formula & symmetry & system & theory & volume [Å^3/atom] & measured \\
\hline
Sc₂GeTe₄ & R3̄m & - & r2SCAN+rVV10 & 29.1 & - \\
LiBa2Rh & R3m & - & r2SCAN+rVV10 & 35.2 & - \\
Y₃MnCo₈ & R3̄m & - & DFT-r2SCAN & 14.9 & - \\
BiInS₂ & Pmc2₁ & - & r2SCAN+rVV10 & 25.4 & - \\
MgFe₂ & Fd3̄m & - & DFT-r2SCAN & 14.5 & - \\
Zn3BeS4 & R3m & - & DFT-r2SCAN & 18.3 & - \\
Sm2H4Se & R-3m & - & HSE06+D3 & 12.8 & - \\
CuGaI4 & P-42c & - & r2SCAN+rVV10 & 35.1 & CuGaI4 (I-4): volume = 35.91 Å³/atom (diffraction) \\
VCo₄Ga₃ & I4/mmm & - & DFT-r2SCAN & 11.7 & - \\
Ba₃Ta₄O₁₂ & Im3̄m & - & DFT-r2SCAN & 13.9 & - \\
KSrN₄ & I4₁/amd & - & r2SCAN+rVV10 & 16.1 & - \\
Ti₃Pd₂ & I4/mmm & no spin & DFT-r2SCAN & 15.7 & - \\
barite-type BaSeO₄ & - & - & r2SCAN+rVV10 & 15.5 & volume = 15.65 Å³/atom (diffraction) \\
BaIn₂Bi & Cmcm & - & r2SCAN+rVV10 & 32.6 & - \\
Cu₂In₂Se₃S & C2 & - & r2SCANh & 23.6 & - \\
orthorhombic Lu₂Mo₃O₁₂ & - & - & DFT-r2SCAN & 19.9 & - \\